First-principles data

HSE06 run on hexagonal yttrium monoaluminate finished: calculated bandgap = 5.4 eV
DD-RSH-CAM run on iridium(IV) selenide in Pnma, structure relaxed at the r²SCAN level (remark: without spin–orbit coupling, which may invert its bands) finished: calculated bandgap = 0.5 eV; vs experimental value: optical gap 1.0 eV (298 K, approximate)
r2SCANh run on magnesium aluminium oxide spinel in Fd-3m, structure relaxed at the r²SCAN level finished: calculated bandgap = 7.1 eV
G₀W₀@r2SCAN, plus r2SCAN's shift by spin-orbit coupling run on NbBr5 in P-1, on the r2SCAN+rVV10 structure finished: calculated bandgap = 2.9 eV; vs experimental value: NbBr5 (phase not stated): band gap 2.0 eV
B3LYP run on Eu3Sb4S9 in Pnma (remark: it relaxed far from the starting structure) finished: calculated bandgap = 1.1 eV
HSE06 run on Sn2P2Se6 in P21/c finished: calculated bandgap = 1.9 eV; vs experimental value: band gap 1.73 eV (single crystal)
G₀W₀@r2SCAN run on defect chalcopyrite HgIn2Te4, based on the r²SCAN-rVV10 crystal structure finished: calculated bandgap = 1.5 eV; vs experimental value: band gap 0.86 eV
B3LYP run on HgCr2S4 in Fd-3m finished: calculated bandgap = 1.4 eV; vs experimental value: optical gap 1.4 eV (spinel, 298 K)
PBE0 run on zinc blende cadmium monosulfide in F-43m finished: calculated bandgap = 2.7 eV; vs experimental value: band gap 2.4 eV (sphalerite)
RPBE run on epsilon-FeSi in P213 finished: calculated bandgap = 0.2 eV; vs experimental value: band gap 0.06 eV (B20, approximate value)
B3LYP run on AgBiP2S6 in P-1 (remark: it relaxed far from the starting structure) finished: calculated bandgap = 2.7 eV; vs experimental value: band gap 1.7 eV (powder, 295 K, diffuse reflectance)
r2SCAN0 run on tolbachite (copper dichloride) finished: calculated bandgap = 4.3 eV
r2SCAN+D3 run on (NH4)6Sb4(SO4)3F12 in P3 finished: calculated bandgap = 4.6 eV
HSE06 with spin-orbit coupling run on dicesium tin hexaiodide in Fm-3m, based on the r²SCAN-rVV10 crystal structure finished: calculated bandgap = 0.6 eV
r2SCAN run on rock salt manganous sulfide finished: calculated bandgap = 1.7 eV
rev-vdW-DF2 run on bismuth oxyselenide in I4/mmm finished: calculated bandgap = 0.4 eV